V [Im-3m]; DFT (r2SCAN); density of electronic states g(E) within roughly 0.4 eV on either side of the Fermi level: 1.555 states/eV per atom; direction-averaged Drude plasma frequency: 8.179 eV; directionally averaged resistivity–mean free path product: 3.549 10⁻¹⁶ Ω m²; vs experimental value: plasma energy 5.16 eV (Drude fit by eye to infrared optical constants)
WZrSeTe3 [P3m1]; rev-vdW-DF2; density of electronic states g(E) within roughly 0.4 eV on either side of the Fermi level: 0.448 states/eV per atom
TiPtSe3Te, sheet; DFT (PBEsol) (remark: doubtful); density of electronic states g(E) within roughly 0.4 eV on either side of the Fermi level: 0.241 states/eV per atom
MnIrSi [Pnma]; r2SCAN+rVV10; density of electronic states g(E) within roughly 0.4 eV on either side of the Fermi level: 0.323 states/eV per atom; spin polarisation of the electronic states near the Fermi level: -13.66 %; largest on-site spin moment: 3.599 Bohr magnetons; vs experimental value: ordered moment 3.8 μB (for Mn, non-collinear cycloidal magnetic structure, neutron scattering)
Ga3N2P [P3m1], neutral antisite Ga on the N sublattice (GaN) (site 3 of 4), 36-site supercell; PBEsol+D3 (remark: doubtful); density of electronic states g(E) within roughly 0.4 eV on either side of the Fermi level: 0.190 states/eV per atom
HfSTe [P3m1]; optB88-vdW; density of electronic states g(E) within roughly 0.4 eV on either side of the Fermi level: 0.167 states/eV per atom
δ-MoN [P63mc], O substituting for N (site 2 of 2), 12.5% O; DFT-LDA; density of electronic states g(E) within roughly 0.4 eV on either side of the Fermi level: 0.375 states/eV per atom
TiW [Cmmm]; DFT-LDA; density of electronic states g(E) within roughly 0.4 eV on either side of the Fermi level: 1.200 states/eV per atom
In3NAsSb [P3m1]; DFT (r2SCAN); density of electronic states g(E) within roughly 0.4 eV on either side of the Fermi level: 0.151 states/eV per atom
C15 TiCo2; DFT (PBEsol); density of electronic states g(E) within roughly 0.4 eV on either side of the Fermi level: 1.395 states/eV per atom
ordered Al0.75In0.25 [Pm-3m]; DFT (r2SCAN); density of electronic states g(E) within roughly 0.4 eV on either side of the Fermi level: 0.417 states/eV per atom
ordered W0.5Mo0.5Te2, P incorporated on the Te sublattice (PTe) (site 2 of 4) in a sheet, doped with 6.25% phosphorus; optB88-vdW; density of electronic states g(E) within roughly 0.4 eV on either side of the Fermi level: 0.269 states/eV per atom
Li2AgIn [F-43m], Ni incorporated on the Ag sublattice (NiAg), substitution level 1/8; DFT-LDA; density of electronic states g(E) within roughly 0.4 eV on either side of the Fermi level: 0.341 states/eV per atom
WMoAl10 [P312], neutral W-on-Al antisite (site 5 of 5), 36-atom cell; DFT-LDA; density of electronic states g(E) within roughly 0.4 eV on either side of the Fermi level: 0.257 states/eV per atom
Pd3Zn [P63/mmc]; DFT (PBE) (remark: doubtful); density of electronic states g(E) within roughly 0.4 eV on either side of the Fermi level: 0.814 states/eV per atom
GaAlCO [P3m1], Si incorporated on the Al sublattice (SiAl), substitution level 1/9; DFT-LDA; density of electronic states g(E) within roughly 0.4 eV on either side of the Fermi level: 0.085 states/eV per atom
FeB-type HfSi, neutral Si self-interstitial (Si_{i}), 32-site supercell; DFT (PBE); density of electronic states g(E) within roughly 0.4 eV on either side of the Fermi level: 0.345 states/eV per atom
ordered Hf0.5Ti0.5Si1.5Ge0.5 [Cm]; optB88-vdW; density of electronic states g(E) within roughly 0.4 eV on either side of the Fermi level: 0.307 states/eV per atom
ordered NbZr0.5Ti0.5O4 [Pm]; PBE+U; density of electronic states g(E) within roughly 0.4 eV on either side of the Fermi level: 0.428 states/eV per atom; spin polarisation of the electronic states near the Fermi level: 40.13 %; largest on-site spin moment: 0.722 Bohr magnetons
WAl12 [Im-3], In substituting for Al, 1 in 24; rSCAN; density of electronic states g(E) within roughly 0.4 eV on either side of the Fermi level: 0.309 states/eV per atom
HfTaN2 [P-6m2], O substituting for N, 1 in 18; DFT-LDA; density of electronic states g(E) within roughly 0.4 eV on either side of the Fermi level: 0.316 states/eV per atom
Hf3TaC4 [R-3m]; optB86b-vdW; density of electronic states g(E) within roughly 0.4 eV on either side of the Fermi level: 0.210 states/eV per atom
HfTaC2 [P4/mmm], neutral C vacancy (VC) (next to 4 Hf and 2 Ta), 32-site supercell; rev-vdW-DF2; density of electronic states g(E) within roughly 0.4 eV on either side of the Fermi level: 0.265 states/eV per atom
YCoGa5 [P4/mmm], Pd incorporated on the Co sublattice (PdCo), substitution level 1/4; r2SCAN+rVV10; density of electronic states g(E) within roughly 0.4 eV on either side of the Fermi level: 0.297 states/eV per atom